compound, space group, case, theory, remark, theoretical band gap [eV], expt.
monoclinic GaAlO3, C2/m, -, WC, -, 3.30, "GaAlO3 (alloy, R-3c): band gap = 6.45 eV (film, XPS energy-loss onset)"
In3Ga3As5Sb, Pm, +1.5% shear strain between [001] and [010], DFT-HSE06, doubtful: the gap is so narrow that the bands may be crossed or inverted, 0.13, -
Ge2Si3, R-3m, -, DFT-HSE06, -, 0.96, -
indium scandium nitride InScN2, P3m1, at 6 GPa, DFT (LDA), -, 1.64, -